Calculated properties

| formula | symmetry | case | method | result | lab value |
|---|---|---|---|---|---|
| MnMg7O8 | P4/mmm | under uniaxial strain of +0.5% in the [110] direction | rigid-ion Morse (force field) | E_strain 0.181 meV per atom; uniaxial stress (tension positive) 1.200 GPa | - |
| WRuO5 | Amm2 | - | DFT (r2SCAN) | formation enthalpy -1.71 eV/atom | - |
| CuPrO3 | R-3c | shear strain of +3.38% between the [11-20] and [0001] directions | SOGGA | magnetic moment per atom 0.30 μB per atom | - |
| C9H5N | P-1 | (001)-plane biaxial strain: +0.75% | r2SCAN+D3(BJ) | average volume per atom 10.9 A^3/atom | unstrained C9H5N (P-1): volume = 11.28 Å³/atom (120 K, diffraction) |
| Ga2InZnBa | Imm2 | - | PET-OMAD-S (machine-learned potential) | average volume per atom 23.0 A^3/atom | - |
| ZnPt3V2 | P4/mmm | (110)-plane biaxial strain: -0.8% | rMS-RPBEl | calculated E_gap 0.00 eV | - |
| SnInCuSe4 | Imma | - | hybrid DFT (HSE06) | calculated Eg^dir 0.797 eV | - |
| SnCu2SiP4 | I-4 | - | PET-OMAD-S (machine-learned potential) | formation enthalpy -0.08 eV/atom | - |
| Al3Ga5N5As3 | Pm | - | hybrid DFT (HSE06) | N(E) within ~0.4 eV of EF 0.077 states/eV per atom | - |
| TiNi6Si | P4/mmm | - | vdW-DF-cx | N(E) within ~0.2 eV of EF 0.385 states/eV per atom | - |
| C15 Co2Zr | - | - | MACE-MPA-0 (machine-learned potential) | average volume per atom 13.9 A^3/atom | volume = 13.89 Å³/atom (diffraction) |
| Co6GaAl5 | Cmmm | +1% biaxial strain in the (001) plane | hybrid DFT (HSE06) | average volume per atom 11.3 A^3/atom | - |